DFT results

PBE predicts that Li6Hf2O7 [C2/c] has a lattice constant a of 10.43 Å, a length of lattice vector b of 5.980 Å, a lattice constant c of 10.18 Å, a ρ of 5.431 g/cc, an average nearest-neighbor distance of 2.007 Å and a ∠(a, c) of the conventional cell of 100.4 °. In the lab, it shows a = 10.416, b = 5.968, c = 10.159 Å (powder X-ray diffraction, on the paper's own axes).
PBEsol predicts that orthorhombic ordered Hf0.75Zr0.25Se2 [Amm2] has a lattice constant a of 4.570 Å, a length of lattice vector b of 9.118 Å, a lattice constant c of 13.27 Å, a ρ of 7.560 g/cc, an average nearest-neighbor distance of 2.652 Å and a minimum first-shell distance around Se of 2.645 Å.
PBE+D3(BJ) predicts that trigonal VW2MoS8 [P3m1] (pressure: 2 GPa) has a lattice constant a of 3.131 Å, a lattice constant c of 23.39 Å, a ρ of 6.445 g/cc, an average nearest-neighbor distance of 2.381 Å, a minimum first-shell distance around S of 2.333 Å and a longest S bond length in the first coordination shell of 2.400 Å.
PBEsol predicts that Ni [P63/mmc] (spins ferromagnetic) has a lattice constant a of 2.447 Å, a lattice constant c of 8.015 Å, a ρ of 9.377 g/cc and an average nearest-neighbor distance of 2.447 Å. Experimentally, Ni (fcc, Fm-3m) has a density of 8.8 g/cm³ (293 K).
PBEsol predicts that NiAs-type molybdenum mononitride [P63/mmc] ((11-20) in-plane biaxial strain of -0.8%) has a lattice constant a of 2.819 Å, a lattice constant c of 5.601 Å, a ρ of 9.409 g/cc, an average nearest-neighbor distance of 2.149 Å, a minimum first-shell distance around N of 2.149 Å and a longest N bond length in the first coordination shell of 2.152 Å. Experimentally, unstrained MoN (hexagonal) has a density of 9.2 g/cm³ (298 K).
rev-vdW-DF2 gives MoVS4 [P-6m2] (+2% biaxial strain in the (0001) plane) a lattice constant a of 3.228 Å, a lattice constant c of 11.98 Å, a ρ of 4.228 g/cc, an average nearest-neighbor distance of 2.396 Å, a minimum first-shell distance around V of 2.371 Å and a longest V bond length in the first coordination shell of 2.371 Å.
LDA gives hexagonal manganese bismuth [P63/mmc] ((11-20) in-plane biaxial strain of -2.25%) a lattice constant a of 4.084 Å, a lattice constant c of 5.379 Å, a ρ of 11.06 g/cc, an average nearest-neighbor distance of 2.706 Å, a minimum first-shell distance around Mn of 2.689 Å and a longest Mn bond length in the first coordination shell of 2.742 Å. Experiment gives unstrained MnBi (NiAs type, P63/mmc) a = 4.26, c = 6.08 Å and a density of 9040 kg/m³, or 9.04 g/cm³.
PBEsol gives cubic trinickel silicide [Pm-3m] a lattice constant a of 3.462 Å, a ρ of 8.173 g/cc and an average nearest-neighbor distance of 2.448 Å. In experiments on it, a = 3.507 Å (Cu3Au type) and the density is 7.857 g/cm³ (X-ray).
PBE+U gives monoclinic LiFeGe2O6 [C2/c] a lattice constant a of 9.823 Å, a length of lattice vector b of 8.965 Å, a lattice constant c of 5.302 Å and a ∠(a, c) of the conventional cell of 103.7 °.
PBEsol gives tetragonal Bi2ScAlO6 [P4/mmm] (pressure: 6 GPa) a lattice constant a of 3.880 Å, a lattice constant c of 7.624 Å, a ρ of 8.476 g/cc, an average nearest-neighbor distance of 2.041 Å, a minimum first-shell distance around Al of 1.786 Å and a longest Al bond length in the first coordination shell of 1.940 Å.
PBE predicts that Pb2HfTiS6 [Pmm2] (at 4 GPa) has a lattice constant a of 4.802 Å, a length of lattice vector b of 9.513 Å, a lattice constant c of 5.043 Å, a ρ of 6.004 g/cc, an average nearest-neighbor distance of 2.436 Å and a minimum first-shell distance around Ti of 2.153 Å.
PBE predicts that orthorhombic MnFePdNi5 [Amm2] ((001) in-plane biaxial strain of -3%) has a lattice constant a of 3.504 Å, a length of lattice vector b of 7.024 Å, a lattice constant c of 7.517 Å, a ρ of 9.168 g/cc, an average nearest-neighbor distance of 2.464 Å and a minimum first-shell distance around Ni of 2.433 Å.